titanium(IV) nitride (Ti₃N₄) (C2/m, No. 12)
functional: r2SCAN meta-GGA
formation energy: -1.64 eV/atom

Ga37As34 (P3)
functional: r2SCAN+rVV10
formation energy: -0.37 eV/atom

CoOsP (Pnma, No. 62)
functional: r2SCAN meta-GGA
formation energy: -0.18 eV/atom

CaHg₂Cd₂O₄(OH)Cl (P6₃mc, No. 186)
functional: HSE06+D3
formation energy: -1.23 eV/atom

Ca15Ge8SiO32 (P1)
functional: r2SCANh
formation energy: -2.77 eV/atom

CsW6N9 (P-62m)
functional: r2SCAN meta-GGA
formation energy: -0.45 eV/atom

GaAlO₃ (P2/c, No. 13)
functional: PBE0
formation energy: -2.54 eV/atom

CsSmMgSe₃ (Cmcm, No. 63)
functional: r2SCAN meta-GGA
formation energy: -1.84 eV/atom

LaIrSe₃ (Pnma, No. 62)
functional: r2SCAN+rVV10
formation energy: -1.34 eV/atom

ScRu2 (Fd-3m)
functional: r2SCAN meta-GGA
formation energy: -0.36 eV/atom

CaPb₂O₂Br₂ (Pnma, No. 62)
functional: r2SCAN+rVV10
formation energy: -1.72 eV/atom

NaAgGaAlO₄ (Pc, No. 7)
functional: HSE06 hybrid DFT
formation energy: -1.96 eV/atom

Ba2RuTaO6 (Fm-3m)
functional: r2SCAN meta-GGA
formation energy: -2.75 eV/atom

CrFe₃As₄ (P4̄2m, No. 111)
functional: r2SCAN meta-GGA
formation energy: 0.11 eV/atom

Ag₁₀Hg₃In₃ (P3̄m1, No. 164)
functional: r2SCAN meta-GGA
formation energy: -0.01 eV/atom

YSc₂AlO₆ (Cmc2₁, No. 36)
functional: r2SCAN meta-GGA
formation energy: -3.67 eV/atom

BaBiO3 (P-1)
functional: DFT (PBEsol)
formation energy: -1.85 eV/atom

TiVB₂C (R3̄m, No. 166)
functional: DFT-LDA
formation energy: -0.89 eV/atom

RbSr3Cu11CoO16 (Cm)
functional: HSE06 hybrid DFT
formation energy: -1.18 eV/atom

Rb2Sc12Ge3S12 (C2/m)
functional: r2SCAN meta-GGA
formation energy: -1.88 eV/atom

Ba₃ScRuAsO₄ (P4/nmm, No. 129)
functional: r2SCAN+rVV10
formation energy: -2.54 eV/atom

nickel orthotellurate (Ni₃TeO₆) (Ia3̄, No. 206)
functional: r2SCAN+U
formation energy: -1.23 eV/atom
experiment: Ni3TeO6 (R3): formation enthalpy = -1265 kJ/mol, or -1.311 eV/atom (powder, 298 K, transpiration vapour pressure)

Ge₄Se₃S (R3m, No. 160)
functional: r2SCAN+rVV10
formation energy: -0.19 eV/atom

c-indium oxide
functional: r2SCAN+rVV10
formation energy: -1.91 eV/atom
experiment: formation enthalpy = -221.3 kcal/mol (298 K)

NaPd₃P₆ (C2/c, No. 15)
functional: DFT (PBEsol)
formation energy: -0.49 eV/atom

BaAgCuTe2 (Pnma)
functional: HSE06+D3
formation energy: -0.95 eV/atom

GeO2 (Pbcn)
functional: HSE06 hybrid DFT
formation energy: -1.68 eV/atom
experiment: GeO2 (phase not stated): formation enthalpy = -131.7 kcal/mol (298 K)

Lu₃MgCo₇Ga (R3m, No. 160)
functional: r2SCAN meta-GGA
formation energy: -0.23 eV/atom

TlCO₃ (Cmcm, No. 63)
functional: r2SCAN meta-GGA
formation energy: -1.09 eV/atom

CaAl₃BO₇ (P2₁/c, No. 14)
functional: HSE06 hybrid DFT
formation energy: -3.01 eV/atom

Ag₂MgSn₂Cl₈ (C2/m, No. 12)
functional: r2SCAN+rVV10
formation energy: -1.23 eV/atom

CaCdBe(SO4)F4 (I-4m2)
functional: r2SCAN meta-GGA
formation energy: -2.70 eV/atom